In the lab, WTe2 (6-layer polytype, Pmn21) shows a band gap of 0.03 eV (film, doped, 2 layers, 10 K, ARPES). Calculations on WTe2 in P63mc with DFT-HSE06 yield a computed band-gap energy of 1.43 eV. With DFT-HSE06, we obtain for LiRuO3 in R3c a computed band-gap energy of 1.51 eV. With DFT-r2SCAN, we obtain for Nb3Co2Si in Fd-3m a computed band-gap energy of 0.00 eV. Calculations on ScCrO2(OH)2 in Fdd2 with DFT-r2SCAN yield a computed band-gap energy of 2.77 eV. Calculations on ScHfC2 in P4/nmm with DFT-r2SCAN yield a computed band-gap energy of 0.00 eV. Calculations on Ca2Pt3O8 in R-3m with DFT-HSE06 yield a computed band-gap energy of 2.91 eV. With r2SCAN+rVV10, we obtain for SrMnAsF in P4/nmm a computed band-gap energy of 1.06 eV. With DFT-r2SCAN, we obtain for K2LiIrF6 in Fm-3m a computed band-gap energy of 2.93 eV. With r2SCAN+U+rVV10, we obtain for chromous oxide in Cccm a computed band-gap energy of 1.68 eV. Experiment gives Al2O3 (R-3c) a band gap of 9.0 eV (sapphire). Calculations on α-Al2O3 in R-3c with DFT-r2SCAN yield a computed band-gap energy of 7.14 eV. With DFT-HSE06, we obtain for MgSbSe2Br in C2/m a computed band-gap energy of 2.25 eV. Calculations on Rb2TiTeS2 in C2/m with HSEsol yield a computed band-gap energy of 1.61 eV. Calculations on K2Pd3S4 in Fddd with DFT-HSE06 yield a computed band-gap energy of 2.23 eV. Calculations on Sr2CrO4 in I4/mmm with r2SCAN+U yield a computed band-gap energy of 0.77 eV. Calculations on NaAgI2 in P3m1 with DFT-HSE06 yield a computed band-gap energy of 3.16 eV. With DFT-HSE06, we obtain for Sr2ScTaN4 in P2/m a computed band-gap energy of 0.63 eV. With DFT-r2SCAN, we obtain for HfFe3B2 in P6/mmm a computed band-gap energy of 0.00 eV. Calculations on Ti7Ru9Sn4 in I-4 with DFT-r2SCAN yield a computed band-gap energy of 0.00 eV. With r2SCAN+D4, we obtain for GeClF3 in Cmc2_1 a computed band-gap energy of 5.39 eV. Calculations on InI in Cmcm with DFT-HSE06 yield a computed band-gap energy of 1.41 eV. Calculations on PmSI in Pmmn with DFT-HSE06 (remark: 4f levels left out) yield a computed band-gap energy of 3.44 eV. Calculations on CaAgCu4O8 in I-4 with DFT-r2SCAN yield a computed band-gap energy of 0.00 eV. Calculations on BaAgFeIrO6 in R3 with r2SCAN+U yield a computed band-gap energy of 0.29 eV. As measured, Ba3Y4O9 (R3) has a band gap of 5.59 eV (powder, diffuse reflectance). With DFT-r2SCAN, we obtain for Ba3Y4O9 in R32 a computed band-gap energy of 3.87 eV. Calculations on Li10Tl5Bi3Sb2 in R-3m with DFT-PBE yield a computed band-gap energy of 0.00 eV. Calculations on MnFe2O3(OH)3 in Pmn21 with r2SCAN+U yield a computed band-gap energy of 1.04 eV. Calculations on Ca2Sc3Ge2Si3 in Cmcm with DFT-PBE yield a computed band-gap energy of 0.00 eV. Calculations on Zn2VMoO6 in R3 with DFT-r2SCAN yield a computed band-gap energy of 0.00 eV. With DFT-r2SCAN, we obtain for CuVI3 in P6_3/m a computed band-gap energy of 2.06 eV. With DFT-HSE06, we obtain for PrOI in P4/nmm (remark: 4f levels left out) a computed band-gap energy of 4.68 eV. Calculations on W2Ni3Os3 in Pmn2_1 with DFT-PBE yield a computed band-gap energy of 0.00 eV. With DFT-r2SCAN, we obtain for NaCr5Te6Se2 in C2/m a computed band-gap energy of 0.00 eV.